self-consistent phonons (a learned potential corrected by r²SCAN, on DFT's structure as the potential relaxed it when warm) predicts that the calcium zinc phosphide CaZn2P2 [P-3m1] (temperature: 300) has a static ω_min in the supercell (SCPH, r2SCAN-corrected ML potential, T = 300 K) of 36 cm⁻¹, a static frequency of the softest cell-doubling mode at 300 K (SCPH, r2SCAN-corrected potential) of 60 cm⁻¹, a static frequency of the lowest-lying zone-centre optic mode at 300 K by SCPH with an interatomic potential corrected to the r2SCAN level of 91 cm⁻¹, a SCPH anharmonicity parameter σ at T = 300 K with an interatomic potential corrected to the r2SCAN level of 0.24, a SCPH volume V at T = 300 K with an interatomic potential corrected to the r2SCAN level of 19.26 Å³/atom and a SCPH phonon free energy at 300 K using a machine-learned potential corrected to r2SCAN of -8.9 meV/atom. In experiments on it, the volume is 19.31 Å³/atom (diffraction).
r2SCAN meta-GGA predicts that the calcium yttrium sulfide Ca2YS3 [C2/m] has a calculated energy band gap of 0.00 eV.